Simulation summary

triclinic SbCNS3F6 (space group P-1, #2) was studied in DFT-HSE06, where its computed smallest direct gap equals 2.30 eV and its computed E_g (with SOC) equals 1.12 eV.

Within DFT-HSE06, Al4Si3O12 (space group P-1) is found to have a computed smallest direct gap of 7.33 eV.

Within DFT-HSE06, KSrCaYTe4 (space group P2/m) is found to have a computed smallest direct gap of 2.16 eV and a computed E_g (with SOC) of 1.86 eV.

Within DFT-HSE06, Zn2(NH2)F3 (space group Cmcm) is found to have a computed smallest direct gap of 5.12 eV and a theoretical density of 3.19 g/cc.

cubic Mg6As3P (space group Ia-3, #206) was studied in DFT-HSE06, where its computed smallest direct gap equals 2.01 eV.

Within DFT-HSE06, monoclinic Zn2SnSiN4 (space group Pc, #7) is found to have a computed smallest direct gap of 2.97 eV and a computed E_g (with SOC) of 2.88 eV.

Within DFT-HSE06, rhombohedral BiSb3Te6 (space group R3m, #160) is found to have a computed smallest direct gap of 0.54 eV. Measurements on BiSb3Te6 (alloy, R-3m) find a band gap of 0.17 eV (FTIR absorption edge).

Within r²SCAN+rVV10, orthorhombic tantalum dioxyfluoride (TaO2F) (space group Imma, #74) is found to have a computed smallest direct gap of 3.33 eV. When TaO2F (perovskite-type with empty A site, Pm-3m) is measured, the band gap is 4.1 eV (powder, diffuse reflectance).

cubic Gd3TiO6 (space group Ia-3, #206) was studied in DFT-HSE06, where its computed smallest direct gap equals 2.24 eV and its computed E_g (with SOC) equals 2.04 eV.

Within DFT-HSE06, tetragonal NaGaTe2 (space group I4/mcm, #140) is found to have a computed smallest direct gap of 1.04 eV.

triclinic S3O8 (space group P1, #1) was studied in HSEsol, where its computed smallest direct gap equals 4.69 eV, its theoretical density equals 1.93 g/cc and its E_compound − E_competing phases equals 33 meV per atom.

rhombohedral MgVS2 (space group R-3m, #166) was studied in DFT-HSE06, where its computed smallest direct gap equals 2.96 eV.

Within DFT-HSE06, orthorhombic La3AlO6 (space group Cmc2_1, #36) is found to have a computed smallest direct gap of 5.89 eV, a computed E_g (with SOC) of 5.84 eV, a theoretical density of 5.79 g/cc and an E_compound − E_competing phases of 20 meV per atom.

Within r²SCAN+rVV10, LiNi4CoO6 (space group C2/m) is found to have a computed smallest direct gap of 1.73 eV.

Within DFT-HSE06, tetragonal Ba4AgCu3S4F4 (space group P4/nmm, #129) is found to have a computed smallest direct gap of 2.14 eV, a computed E_g (with SOC) of 2.13 eV, a theoretical density of 5.54 g/cc and an E_compound − E_competing phases of 2 meV per atom.

Within DFT-HSE06, trigonal BaZn2As2 (space group P-3m1, #164) is found to have a computed smallest direct gap of 1.09 eV and a computed E_g (with SOC) of 0.89 eV. When BaZn2As2 (tetragonal ThCr2Si2-type (beta), I4/mmm) is measured, the band gap is 0.23 eV (ceramic, four-probe dc conductivity).

Within HSE06+D3, rhombohedral aluminum sulfide (Al2S3) (space group R3m, #160) is found to have a computed smallest direct gap of 3.33 eV. Experimentally, Al2S3 (P61) has a band gap of 4.1 eV.

trigonal CuSiAsS (space group P3m1, #156) was studied in DFT-HSE06, where its computed smallest direct gap equals 1.29 eV, its computed E_g (with SOC) equals 0.99 eV, its theoretical density equals 4.26 g/cc and its E_compound − E_competing phases equals 16 meV per atom.

Within DFT-HSE06, orthorhombic vanadium pentoxide (V2O5) (space group Pnma, #62) is found to have a computed smallest direct gap of 3.39 eV, a theoretical density of 2.82 g/cc and an E_compound − E_competing phases of 9 meV per atom. When V2O5 (Pmmn) is measured, the smallest direct gap is 2.3 eV (powder, diffuse reflectance). When V2O5 (orthorhombic, Pmmn) is measured, the density is 3.36 g/cm³.

tetragonal lanthanum(III) tungstate (La2W3O12) (space group P-42_1m, #113) was studied in DFT-HSE06, where its computed smallest direct gap equals 5.95 eV, its theoretical density equals 5.18 g/cc and its E_compound − E_competing phases equals -26 meV per atom. Experiment gives La2W3O12 (C2/c) a density of 6570 kg/m³.

Within DFT-r2SCAN, monoclinic K6Ir2O9 (space group P2_1/c, #14) is found to have a computed smallest direct gap of 0.67 eV.

Mg3BeAl4Si4C9 (space group Cmcm) was studied in DFT-r2SCAN, where its computed smallest direct gap equals 3.02 eV.

Within DFT-HSE06, ZnBe4O5 (space group I-4) is found to have a computed smallest direct gap of 6.89 eV.

triclinic CuAlMo2O8 (space group P-1, #2) was studied in DFT-HSE06, where its computed smallest direct gap equals 3.75 eV and its computed E_g (with SOC) equals 3.57 eV.